Calculated properties

With MACE-MPA-0 (machine-learned potential), we obtain for Pd2CoNi4 [Imm2, no. 44] a Hill-averaged shear modulus GH of 83.17 GPa, a Hill Young's modulus EH of 217.9 GPa, a ν_VRH of 0.310, an aggregate compressional wave velocity VP of 5.566 km s⁻¹, a polycrystalline transverse sound velocity of 2.922 km s⁻¹ and a Debye temperature (elastic) of 421.1 K.
Calculations on Cu2TeS [Cmc21, no. 36] with MACE-MPA-0 (machine-learned potential) yield a Hill-averaged shear modulus GH of 12.00 GPa, a Hill Young's modulus EH of 31.45 GPa, a ν_VRH of 0.310, an aggregate compressional wave velocity VP of 2.831 km s⁻¹, a polycrystalline transverse sound velocity of 1.485 km s⁻¹ and a Debye temperature (elastic) of 176.8 K.
With PET-OMat-S (machine-learned potential), we obtain for Ba6MgCu [I4/mmm] a Hill-averaged shear modulus GH of 7.03 GPa, a Hill Young's modulus EH of 17.30 GPa, a C11 of 18.47 GPa, a C12 of 9.30 GPa, a C13 of 5.77 GPa and a C33 of 17.76 GPa.
With EAM (force field), we obtain for Fe5Co5PtNi [Imm2] a Hill-averaged shear modulus GH of 70.14 GPa, a Hill Young's modulus EH of 188.4 GPa, a ν_VRH of 0.343, an aggregate compressional wave velocity VP of 5.401 km s⁻¹, a polycrystalline transverse sound velocity of 2.639 km s⁻¹ and a Debye temperature (elastic) of 392.4 K.
Calculations on Mn2FeCo4Ni5 [Pmm2, no. 25] with MACE-MPA-0 (machine-learned potential) yield a Hill-averaged shear modulus GH of 96.52 GPa, a Hill Young's modulus EH of 245.5 GPa, a ν_VRH of 0.272, an aggregate compressional wave velocity VP of 6.024 km s⁻¹, a polycrystalline transverse sound velocity of 3.374 km s⁻¹ and a Debye temperature (elastic) of 497.6 K.
Calculations on Sr2ZnSb2 [Cmc21, no. 36] with DFT (PBEsol) yield a Hill-averaged shear modulus GH of 20.45 GPa, a Hill Young's modulus EH of 51.74 GPa, a ν_VRH of 0.265, an aggregate compressional wave velocity VP of 3.520 km s⁻¹ and a polycrystalline transverse sound velocity of 1.991 km s⁻¹. As measured, Sr2ZnSb2 (P63/mmc) has a longitudinal speed of sound of 3.767 km/s (polycrystal, 295 K, ultrasonic pulse) and a transverse speed of sound of 2.174 km/s (polycrystal, 295 K, ultrasonic pulse).
Calculations on CoPt3 [Cmmm, no. 65] with PET-OMat-S (machine-learned potential) yield a Hill-averaged shear modulus GH of 81.79 GPa, a Hill Young's modulus EH of 217.9 GPa, a ν_VRH of 0.332, an aggregate compressional wave velocity VP of 4.225 km s⁻¹, a polycrystalline transverse sound velocity of 2.117 km s⁻¹ and a Debye temperature (elastic) of 288.9 K.
With r2SCAN+D3(BJ), we obtain for 1T-TiS2 a Hill-averaged shear modulus GH of 32.34 GPa, a Hill Young's modulus EH of 78.05 GPa, a C11 of 158.0 GPa, a C12 of 31.90 GPa, a C13 of 10.86 GPa and a C33 of 47.51 GPa.
Calculations on BiInCl6 [R-3, no. 148] with PET-OMat-S+D3(BJ) (machine-learned potential) yield a Hill-averaged shear modulus GH of 15.17 GPa, a Hill Young's modulus EH of 38.54 GPa, a C11 of 45.91 GPa, a C12 of 14.54 GPa, a C13 of 21.23 GPa and a C33 of 46.20 GPa.
With PET-MAD-S 1.6 (machine-learned potential), we obtain for Ta2W5 [R-3m] a Hill-averaged shear modulus GH of 99.89 GPa, a Hill Young's modulus EH of 257.7 GPa, a C11 of 340.5 GPa, a C12 of 138.8 GPa, a C13 of 135.8 GPa and a C33 of 339.7 GPa.
Calculations on TlUF6 [R-3] with r2SCAN meta-GGA (remark: doubtful) yield a Hill-averaged shear modulus GH of 8.92 GPa, a Hill Young's modulus EH of 23.15 GPa, a C11 of 42.65 GPa, a C12 of 15.32 GPa, a C13 of 6.32 GPa and a C33 of 33.76 GPa.
With MACE-MPA-0 (machine-learned potential), we obtain for Pb2Sn2SeTe3 [C2/m, no. 12] a Hill-averaged shear modulus GH of 20.04 GPa, a Hill Young's modulus EH of 51.14 GPa, a ν_VRH of 0.276, an aggregate compressional wave velocity VP of 3.031 km s⁻¹, a polycrystalline transverse sound velocity of 1.686 km s⁻¹ and a Debye temperature (elastic) of 174.6 K.
With SevenNet-l3i5 (machine-learned potential), we obtain for Au7Pt2 [P-31m] a Hill-averaged shear modulus GH of 24.41 GPa, a Hill Young's modulus EH of 69.59 GPa, a C11 of 195.2 GPa, a C12 of 136.1 GPa, a C13 of 132.3 GPa and a C33 of 208.6 GPa.
Calculations on PbBiPO6 [P312] (on the lattice of BaBiPO6) with r2SCAN meta-GGA yield a Hill-averaged shear modulus GH of 31.16 GPa, a Hill Young's modulus EH of 82.91 GPa, a C11 of 188.0 GPa, a C12 of 115.1 GPa and a C13 of 28.31 GPa.
With EAM (force field), we obtain for Pt4Cu3Al [I4/mmm] (remark: doubtful: it relaxed to a cell whose proportions differ from the given one's by over 8%) a Hill-averaged shear modulus GH of 54.74 GPa, a Hill Young's modulus EH of 150.0 GPa, a C11 of 248.9 GPa, a C12 of 173.4 GPa, a C13 of 171.6 GPa and a C33 of 214.9 GPa.
Calculations on Sr2PtPd3Ga4 [P-4m2] with PET-OMat-S (machine-learned potential) yield a Hill-averaged shear modulus GH of 15.60 GPa, a Hill Young's modulus EH of 43.81 GPa, a C11 of 110.3 GPa, a C12 of 42.71 GPa, a C13 of 72.35 GPa and a C33 of 92.99 GPa.
Calculations on Cr6SnSi [P3] with PET-OMat-S (machine-learned potential) yield a Hill-averaged shear modulus GH of 111.2 GPa, a Hill Young's modulus EH of 282.0 GPa, a highest Γ-point phonon frequency of the simulation cell of 395.9 1/cm, an energy relative to the Pm-3 ordering of -17.03 meV per atom, a ν_VRH of 0.269 and an aggregate compressional wave velocity VP of 6.815 km s⁻¹.
Calculations on Mg2SnS4 [I-42m, no. 121] with r2SCAN meta-GGA yield a Hill-averaged shear modulus GH of 14.18 GPa, a Hill Young's modulus EH of 36.97 GPa, a C11 of 41.22 GPa, a C12 of 21.16 GPa and a C13 of 29.39 GPa.
With r2SCAN+rVV10, we obtain for TeOCl4 [I4/m] a Hill-averaged shear modulus GH of 15.79 GPa, a Hill Young's modulus EH of 39.04 GPa and a ν_VRH of 0.237.
Calculations on WNi8 [I4/mmm, no. 139] with MACE-MPA-0 (machine-learned potential) yield a Hill-averaged shear modulus GH of 94.94 GPa, a Hill Young's modulus EH of 247.7 GPa, a C11 of 354.8 GPa, a C12 of 94.50 GPa, a C13 of 174.0 GPa and a C33 of 308.1 GPa.
Calculations on TlOBr [Pmmn] with rev-vdW-DF2 yield a Hill-averaged shear modulus GH of 13.95 GPa, a Hill Young's modulus EH of 36.02 GPa and a ν_VRH of 0.291.
Calculations on Lu4ScAl5 [P4/mmm] with PET-OMat-S (machine-learned potential) yield a Hill-averaged shear modulus GH of 31.38 GPa, a Hill Young's modulus EH of 81.75 GPa, a C11 of 80.19 GPa, a C12 of 64.47 GPa, a C13 of 64.95 GPa and a C33 of 73.79 GPa.
Calculations on La3RhTe2 [I4/mmm, no. 139] with PET-OMat-S (machine-learned potential) yield a Hill-averaged shear modulus GH of 22.51 GPa, a Hill Young's modulus EH of 58.73 GPa, a C11 of 68.58 GPa, a C12 of 49.14 GPa, a C13 of 26.58 GPa and a C33 of 111.2 GPa.
With PET-OMAD-S (machine-learned potential), we obtain for Hg5Al2 [C2/c, no. 15] a Hill-averaged shear modulus GH of 9.97 GPa, a Hill Young's modulus EH of 28.08 GPa, a ν_VRH of 0.408, an aggregate compressional wave velocity VP of 2.377 km s⁻¹, a polycrystalline transverse sound velocity of 0.936 km s⁻¹ and a Debye temperature (elastic) of 112.6 K.
With MACE-MPA-0 (machine-learned potential), we obtain for MgHgPb2As4 [I-4, no. 82] (on the lattice of MgHgSn2As4) a Hill-averaged shear modulus GH of 5.52 GPa, a Hill Young's modulus EH of 16.05 GPa, a C11 of 62.94 GPa, a C12 of 54.23 GPa, a C13 of 53.95 GPa and a C33 of 64.71 GPa.
With PET-MAD-S 1.6 (machine-learned potential), we obtain for TaW7 [Immm, no. 71] a Hill-averaged shear modulus GH of 115.9 GPa, a Hill Young's modulus EH of 296.0 GPa, a ν_VRH of 0.278, an aggregate compressional wave velocity VP of 4.467 km s⁻¹, a polycrystalline transverse sound velocity of 2.479 km s⁻¹ and a Debye temperature (elastic) of 325.2 K.
With PET-OMat-S+D3(BJ) (machine-learned potential), we obtain for Y3Sc2In2N7 [I4/mmm, no. 139] a Hill-averaged shear modulus GH of 113.7 GPa, a Hill Young's modulus EH of 278.6 GPa, a C11 of 328.6 GPa, a C12 of 76.47 GPa, a C13 of 97.97 GPa and a C33 of 319.0 GPa.
With PET-MAD-S 1.6+D3(BJ) (machine-learned potential), we obtain for C4Br4S3 [P-1, no. 2] (on the lattice of C4Cl4S3) a Hill-averaged shear modulus GH of 7.86 GPa, a Hill Young's modulus EH of 20.68 GPa and a ν_VRH of 0.316.
Calculations on Ga4As3Sb [P-4m2, no. 115] (on the lattice of In4As3Sb) with GFN1-xTB (tight binding) yield a Hill-averaged shear modulus GH of 19.63 GPa, a Hill Young's modulus EH of 46.29 GPa, a C11 of 50.75 GPa, a C12 of 8.99 GPa, a C13 of 12.71 GPa and a C33 of 46.13 GPa.
Calculations on Cd8SeTe7 [R3m, no. 160] with MACE-MPA-0 (machine-learned potential) yield a Hill-averaged shear modulus GH of 11.87 GPa, a Hill Young's modulus EH of 31.86 GPa, a C11 of 53.52 GPa, a C12 of 25.41 GPa, a C13 of 21.56 GPa and a C33 of 58.35 GPa.
With BEEF-vdW, we obtain for Ba2SBr2 [R-3m, no. 166] (on the lattice of Pb2SBr2) a Hill-averaged shear modulus GH of 10.63 GPa, a Hill Young's modulus EH of 28.81 GPa, a C11 of 54.26 GPa, a C12 of 25.43 GPa and a C13 of 24.71 GPa.
Calculations on Co8Mn3FeGa4 [Pm-3m] with SevenNet-0 (machine-learned potential) yield a Hill-averaged shear modulus GH of 52.79 GPa, a Hill Young's modulus EH of 144.2 GPa, a C11 of 208.1 GPa, a C12 of 164.0 GPa, a C44 of 93.40 GPa and a ν_VRH of 0.366.